According to r²SCAN, the (101̄0) facet of HfReSi (space group #189) (12.0 Å film) has an average nearest-neighbor distance of 2.558 angstrom, a vertical distance between the film's topmost and bottommost nuclei of 10.55 angstrom and a shortest interatomic contact of 2.419 angstrom.
According to BLYP, Cd(Mg) in ordered Mg₀.₅Zn₀.₅GeO₃ (space group #146) (1 in 4) (remark: doubtful: it includes the strain energy of another functional's geometry) has a ΔE_sub of 3.98 eV.
According to r²SCAN, P(Se) (next to 3 W) in ordered W₀.₅Mo₀.₅SeTe (space group #156) (12.5% P) (remark: doubtful: the moment doesn't fit the electron count, so bands are partly filled on this k-mesh) has a total spin magnetic moment of the cell of 0.618 Bohr magnetons and a largest local spin magnetic moment μ_spin of 0.085 Bohr magnetons.
At the rVV10 level, YNbO₄ (space group #13) shows an electron effective mass m* of 1.87 m_e.
When the (001) surface of TaC (Fm-3m) is measured, the work function is 4.3 eV ((001) face, experiment quoted from Aizawa). According to optB88-vdW, the (001) facet of cubic TaC (9.0 Å film) has a workfunction of 3.85 eV.
According to PBEsol0, Hf₂ZrGeSi₂N₈ (space group #5) has a calculated E_g of 3.50 eV.
At the PBE level, Cs₂ZrPAs (space group #71) shows a volume of 41.5 Å^3/atom.
As measured, NaTl (Fd-3m) has a volume of 25.97 Å³/atom (diffraction). According to PBE, NaTl (space group #221) has a volume of 28.5 Å^3/atom.